Simulation summary

NpRh2Ge2 (I4/mmm, no. 139), +4.5% [001] uniaxial strain / BEEF-vdW (remark: doubtful: the cells may be in different spin or electronic states, so their differences needn't come from the stated change) / net magnetic moment 0.9 μB/atom
VRu5ZrN7 (R3m), on the lattice of VTi5ZrN7 / r2SCAN meta-GGA / net magnetic moment 0.2 μB/atom
MnFe2Al (I4/mmm, no. 139) / TASK / net magnetic moment 1.0 μB/atom; vs experiment: MnFe2Al (L21): saturation moment per atom = 0.395 μB (spontaneous magnetisation at 4.2 or 5 K)
HfCoPdIn (P4/nmm, no. 129) / r2SCAN meta-GGA (remark: doubtful) / net magnetic moment 0.4 μB/atom
V4MnIr5 (P4/mmm, no. 123) / TPSS / net magnetic moment 0.3 μB/atom
MnFeCo2Ni4 (Pmm2) / WC / net magnetic moment 1.4 μB/atom
Rb4MoS4 (P-43m) / WC / net magnetic moment 0.2 μB/atom
NpRu2Si2 (I4/mmm, no. 139) / optB86b-vdW+SOC / net magnetic moment 0.6 μB/atom
Fe2In3 (P-3m1, no. 164), ε_biax = +1% in the (0001) plane / PBEsol+SOC / net magnetic moment 0.9 μB/atom
Co7Ag (P-6m2), +2.4% uniaxial strain along [11-20] / r2SCAN meta-GGA / net magnetic moment 1.6 μB/atom
MnTaMoIr (P4_2/mmc, no. 131) / DFT (PBEsol) / net magnetic moment 0.8 μB/atom
YbRuO3 (Pnma, no. 62) / DFT (PBEsol) (remark: doubtful) / net magnetic moment 0.4 μB/atom
PuCoC2 (Amm2, no. 38), (001)-plane biaxial strain: +2.25%, cell clamped out of plane / DFT-LDA / net magnetic moment 1.2 μB/atom
CaInVF6 (P312), -1% uniaxial strain along [0001] / TASK / net magnetic moment 0.2 μB/atom
cubic BaFeO3, -1.2% [001] uniaxial strain / DFT-LDA / net magnetic moment 0.7 μB/atom; vs experiment: unstrained BaFeO3 (cubic perovskite, Pm-3m): saturation moment per atom = 0.7 μB (powder, in a saturating field, magnetisation)
CuS2C2O6F6 (P-1, no. 2), -0.5% [010] uniaxial strain / HLE16 / net magnetic moment 0.1 μB/atom